- Zr2ZnC in No. 63, (001) surface, 9.1 Å thick film: r2SCAN electronic density of states near the Fermi level (within about 0.2 eV) 0.585 states/eV per atom
- La4SbTe3 in No. 12: HSE06 theoretical E_gap 0.00 eV
- Al3PAsSb in No. 156, Sb-site Si (SiSb), (0001) biaxial strain ε∥ = +2.4% (ordered-cell indexing), 1 of 4 sublattice sites: PBEsol+D3(BJ) (remark: doubtful: it includes the strain energy of another functional's geometry) ΔE_sub 1.08 eV
- InGa2As2Sb in No. 44: MACE-MPA-0 (machine-learned potential) compression modulus 49 GPa
- Hf2Se3 in No. 148: PET-OMat-S (machine-learned potential) stiffness matrix element C44 49.42 GPa, νH 0.283
- Co3CuS8 in No. 148, S-site Te (TeS) (next to 3 Co and 1 S), substituted fraction x = 1/16: rev-vdW-DF2 (remark: doubtful: it includes the strain energy of another functional's geometry) ΔE_sub 1.26 eV
- Ni2Si in P4/nmm, (100) surface, 15.3 Å film: r2SCAN vacuum work function 4.78 eV; vs observed: Ni2Si (Pnma): work function 4.94 eV
- CrB-type ScSi in No. 63: PBEsol theoretical E_gap 0.00 eV; vs observed: band gap 0 eV (metallic, no gap)
- Pd7Cu5 in C2/m, (100) surface, 10.8 Å film: r²SCAN+SOC electronic density of states near the Fermi level (within about 0.2 eV) 1.206 states/eV per atom
- Y2Cu2O5 in C2/m: r²SCAN+D3(BJ) average volume per atom 12.0 Å³/atom; vs observed: Y2Cu2O5 (Pna21): volume 13.05 Å³/atom (diffraction)
- Ba3YNb2O9 in P-3m1, neutral Y interstitial, 30-atom cell: r2SCAN electronic density of states near the Fermi level (within about 0.4 eV) 0.291 states/eV per atom
- TaNb4CN4 in I4mm, neutral N vacancy (site 4 of 4), 50-atom cell: r²SCAN+SOC (remark: doubtful: the average over energy may be far from the value at the Fermi level itself, and can even change the other way) electronic density of states near the Fermi level (within about 0.4 eV) 0.358 states/eV per atom